DFT results

Q: What does PBEsol give for Ti3NbC3N (No. 38) (remark: without LO-TO splitting)?
A: The highest zone-center phonon is 744 cm-1.

Task: estimate the PET-MAD-S 1.6 (machine-learned potential) result for Ba2Zn2AsSbF2 (No. 99) (remark: without LO-TO splitting).
Answer: highest zone-center phonon 255 cm-1

Task: estimate the PBEsol result for Sr2Se3 (No. 109) (remark: without LO-TO splitting).
Answer: highest zone-center phonon 240 cm-1

Q: What does SevenNet-l3i5+D3(BJ) (machine-learned potential) give for potassium aurate(III) (No. 12) (remark: without LO-TO splitting)?
A: The highest zone-center phonon is 539 cm-1.

Task: estimate the PET-OMAD-S+D3(BJ) (machine-learned potential) result for MgZn5S6 (No. 25) (remark: without LO-TO splitting).
Answer: highest zone-center phonon 387 cm-1

Q: What does PBEsol give for Sr2Mn3As2O2 (No. 119) (with the lattice vectors of Ba2Mn3As2O2) (remark: without LO-TO splitting)?
A: The highest zone-center phonon is 435 cm-1.

Q: What does r2SCAN give for MgAgAs-type TiPtGe (under 3 GPa) (remark: without LO-TO splitting)?
A: The highest zone-center phonon is 258 cm-1.

Q: What does HSE12 give for ZrCu2Hg (No. 225) (with the lattice vectors of ZrCu2Zn) (remark: without LO-TO splitting)?
A: The highest zone-center phonon is 234 cm-1.

Measurements on unstrained CaO (Fm-3m) find a highest zone-centre phonon of 295 cm⁻¹ (infrared dielectric response).
Task: estimate the LDA result for lime (CaO) (biaxially strained by +1.6% in the (111) plane) (remark: without LO-TO splitting).
Answer: highest zone-center phonon 277 cm-1

Task: estimate the r2SCAN result for W3Fe5 (No. 123) (remark: without LO-TO splitting).
Answer: highest zone-center phonon 311 cm-1

Q: What does r2SCAN give for NiRu (No. 123) (remark: without LO-TO splitting)?
A: The highest zone-center phonon is 234 cm-1.

Q: What does PET-OMat-S (machine-learned potential) give for KAuTe2 (No. 127) (with the lattice vectors of KAuSe2) (remark: without LO-TO splitting)?
A: The highest zone-center phonon is 184 cm-1.